DFT results

According to r²SCAN+rVV10, trigonal Zr₃SSe₃Te₂ in P3m1 (remark: without LO-TO splitting) has a top optical phonon of 299 cm-1.
When KCuC2 (P42/mmc) is measured, the highest zone-centre phonon is 1959 cm⁻¹ (powder, Raman). At the vdW-DF3-opt2 level, tetragonal KCuC₂ in P4/mmm (remark: without LO-TO splitting) shows a top optical phonon of 1970 cm-1.
According to BEEF-vdW, trigonal SrCu₂Te₂ in P-3m1 (remark: without LO-TO splitting) has a top optical phonon of 133 cm-1.
At the MACE-MPA-0 (machine-learned potential) level, tetragonal Sr₂CaBN₃ in P4/mmm (remark: without LO-TO splitting) shows a top optical phonon of 1688 cm-1.
According to DFT (PBEsol), orthorhombic Hf₂ZrGa₃Al₆ in Fmmm (under 6 GPa pressure) (remark: without LO-TO splitting) has a top optical phonon of 366 cm-1.
At the PET-OMAD-S (machine-learned potential) level, monoclinic Li₆YLuAs₄ in C2/m (remark: without LO-TO splitting) shows a top optical phonon of 468 cm-1.
According to DFT (r2SCAN), tetragonal CdHgTe₂ in P-4m2 (under 8 GPa pressure) (remark: without LO-TO splitting) has a top optical phonon of 187 cm-1.
According to DFT (r2SCAN), rhombohedral Ga₃AlN₂As₂ in R3m (constrained to the Ga₃AlN₂P₂ lattice) (remark: without LO-TO splitting) has a top optical phonon of 729 cm-1.
According to DFT (PBEsol), Na2InGaS4 in I-4 (remark: without LO-TO splitting) has a top optical phonon of 353 cm-1.
According to MACE-MPA-0 (machine-learned potential), rhombohedral BeHg₂ZnTe₄ in R3m (+2.4% biaxial strain parallel to (10-10), zero out-of-plane strain) (remark: without LO-TO splitting) has a top optical phonon of 438 cm-1.
According to DFT (PBEsol), monoclinic Cs₂TiF₄Cl₂ in C2/m (under 3 GPa pressure) (remark: without LO-TO splitting) has a top optical phonon of 581 cm-1.
At the DFT (r2SCAN) level, monoclinic SrCoS₂O₈ in C2/m (remark: without LO-TO splitting) shows a top optical phonon of 1220 cm-1.
At the r²SCAN+rVV10 level, trigonal Sn₂SSe₂Te in P3m1 (remark: without LO-TO splitting) shows a top optical phonon of 303 cm-1.
According to DFT (PBEsol), tetragonal YPdZnGa₂ in I-4m2 (remark: without LO-TO splitting) has a top optical phonon of 251 cm-1.
According to DFT (PBEsol), trigonal GaAl₂P₃ in P3m1 (biaxial ε∥ = -2.4%, (0001) plane) (remark: without LO-TO splitting) has a top optical phonon of 456 cm-1.
According to DFT (PBEsol), monoclinic In₂SiBi₂ in C2/m (remark: without LO-TO splitting) has a top optical phonon of 198 cm-1.
According to DFT (r2SCAN), Na3VH6 in R-3 (on the lattice of Na3CrH6) (remark: doubtful: the run may have ended in a false, metastable or unconverged electronic or spin state; without LO-TO splitting) has a top optical phonon of 1708 cm-1.
According to r²SCAN+rVV10, hexagonal SnMgSe₂ in P6₃mc (remark: without LO-TO splitting) has a top optical phonon of 306 cm-1.
According to DFT (r2SCAN), trigonal Cd₆S₃Se₂Te in P3m1 (remark: without LO-TO splitting) has a top optical phonon of 287 cm-1.
According to PET-OMat-S (machine-learned potential), tetragonal MgB₂GeN₄ in I-42m (remark: without LO-TO splitting) has a top optical phonon of 900 cm-1.
According to DFT (r2SCAN), rhombohedral SnPb₄Ge₅ in R3m (remark: without LO-TO splitting) has a top optical phonon of 213 cm-1.
According to DFT (r2SCAN), NbZr2 in P6/mmm (remark: without LO-TO splitting) has a top optical phonon of 169 cm-1.
At the DFT (r2SCAN) level, rhombohedral SnInSeS in R3m (remark: without LO-TO splitting) shows a top optical phonon of 158 cm-1.
According to PET-MAD-S 1.6 (machine-learned potential), CsAuCl6 in R-3 (remark: without LO-TO splitting) has a top optical phonon of 336 cm-1.